{"formula": "MnCuRb2Br6", "sg": "No. 139", "xc": "r²SCAN+U+rVV10", "DOS at EF [per eV per atom]": 0.048}
{"formula": "MnLa2N3", "sg": "No. 71", "xc": "r2SCAN", "44 component of the elastic stiffness tensor in Voigt notation [GPa]": 103, "55 component of the elastic stiffness tensor in Voigt notation [GPa]": 66.8, "66 component of the elastic stiffness tensor in Voigt notation [GPa]": 77.0}
{"formula": "TcPaFeO6", "sg": "No. 163", "xc": "r²SCAN+U", "electron effective mass mn* (density of states) [m₀]": 2.4, "effective DOS Nc (T = 300 K) [per cm³]": 9.2e+19, "separation between the lowest conduction band and the next one of the same spin [eV]": 0.03, "ΔE from CBM to opposite-spin CBM [eV]": 0.19, "hole effective mass [m₀]": 4.7, "density-of-states mass md* for holes [m₀]": 6.6}
{"formula": "C13H15AlN2", "sg": "No. 2", "xc": "r²SCAN+rVV10", "E_f [eV atom⁻¹]": -0.08}
{"formula": "Al3La3Ge2", "sg": "No. 63", "xc": "r2SCAN", "44 component of the elastic stiffness tensor in Voigt notation [GPa]": 33.4, "55 component of the elastic stiffness tensor in Voigt notation [GPa]": 54.8, "66 component of the elastic stiffness tensor in Voigt notation [GPa]": 46.7}
{"formula": "Cu2Pd5Fe", "sg": "No. 42", "xc": "r2SCAN", "avg. Bader charge (Fe) [e]": 0.81, "avg. Bader charge (Pd) [e]": -0.26, "avg. Bader charge (Cu) [e]": 0.24}
{"formula": "MoVCaO6", "sg": "No. 9", "xc": "r²SCAN+U", "local magnetic moment on V [Bohr magnetons]": 0.72}
{"formula": "Al2CuRu", "sg": "No. 67", "xc": "r2SCAN", "volume per atom [Å3/atom]": 13.2}
{"formula": "Ir9Y2Ca", "sg": "No. 166", "xc": "r2SCAN", "orbital-resolved DOS at EF for Ca 3d (eV⁻¹ per Ca atom)": 0.24, "orbital-resolved DOS at EF for Y 4d (eV⁻¹ per Y atom)": 0.24, "orbital-resolved DOS at EF for Ir 5d (eV⁻¹ per Ir atom)": 0.98}
{"formula": "SnAg4Ca5", "sg": "No. 123", "xc": "r2SCAN", "energy width ΔE of the hyperbolic window [eV]": 0.00, "mean imaginary part of the interband dielectric function from 800 to 2500 nm": 18}
{"formula": "Pd2YLaAs2", "sg": "No. 164", "xc": "r2SCAN", "volume per atom [Å3/atom]": 21.2}
{"formula": "AuAgBaTe2", "sg": "No. 67", "xc": "r²SCAN+rVV10 shifted to the HSE06 gap", "a-axis refractive index at 589 nm": 3.26, "refractive index n along [010] at λ = 589 nm": 3.84, "real part of the refractive index for E ∥ c at 589 nm": 3.47}
{"formula": "SrCaRh2N2", "sg": "P-4m2", "xc": "r2SCAN", "remark": "metallic, and in good metals electrons carry most of the heat", "bulk modulus divided by modulus of rigidity": 2.12, "speed of longitudinal sound waves [km/s]": 5.55, "transverse sound velocity [km/s]": 2.99, "average sound speed v_avg [km/s]": 3.33, "Debye temperature θD [K]": 384, "κph,min [W/m-K]": 0.96}
{"formula": "Am4Ce6O19", "sg": "No. 8", "xc": "r2SCAN", "magnetic moment per atom [μ_B/atom]": 0.76}
{"formula": "In3Pt12W", "sg": "No. 123", "xc": "r2SCAN", "number of electrons in occupied 5p states per In atom": 2.1, "mean energy of the filled indium 5p states measured from the Fermi level [eV]": -4.79}
{"formula": "Pm2PrCs3S6", "sg": "No. 12", "xc": "r²SCAN+rVV10", "Bader volume averaged over Cs sites [Å^3]": 36.4, "Bader volume averaged over Pr sites [Å^3]": 20.1, "Bader volume averaged over Pm sites [Å^3]": 18.8, "Bader volume averaged over S sites [Å^3]": 33.6}
{"formula": "Zn6RuLa2", "sg": "No. 12", "xc": "r2SCAN", "minimum Ru–Zn interatomic distance [Å]": 2.54, "minimum La–Zn interatomic distance [Å]": 3.08}
{"formula": "Np2LaRb3O9", "sg": "No. 164", "xc": "r2SCAN", "magnetic moment per atom [μ_B/atom]": 0.00}
{"formula": "PtCuZn2", "sg": "P4/mmm", "xc": "r2SCAN", "worst-axis ρ0λ [×10⁻¹⁶ Ω m²]": 8.76}
{"formula": "Ni2Mg4La", "sg": "No. 65", "xc": "r2SCAN", "unsigned quadrupole coupling constant (QCC) of Ni [MHz]": 4.68, "highest Ni NQR frequency [MHz]": 2.38}
{"formula": "TiMg30CaO32", "sg": "No. 123", "xc": "r²SCAN+U shifted to the HSE06 gap", "calculated offset of the absorption onset above the band gap [eV]": 3.98, "direct absorption onset at α = 10 μm⁻¹ [eV]": 6.43, "direct optical absorption coefficient α at λ = 589 nm [per μm]": 0.00, "ideal solar conversion efficiency of a 0.5 micron thick PV cell without phonon-assisted absorption [%]": 0.2}
{"formula": "Ag3PtSr2", "sg": "No. 8", "xc": "r2SCAN", "avg. Bader charge (Sr) [e]": 1.39, "avg. Bader charge (Pt) [e]": -1.24, "avg. Bader charge (Ag) [e]": -0.51}
{"formula": "OsFrF6", "sg": "No. 166", "xc": "r2SCAN", "magnitude of the Os spin magnetic moment with spin-orbit coupling [Bohr magnetons]": 1.37}
{"formula": "MnRbF4", "sg": "No. 14", "experiment": "volume 15.33 Å³/atom (293 K, diffraction)", "xc": "r²SCAN+U", "volume per atom [Å3/atom]": 15.3}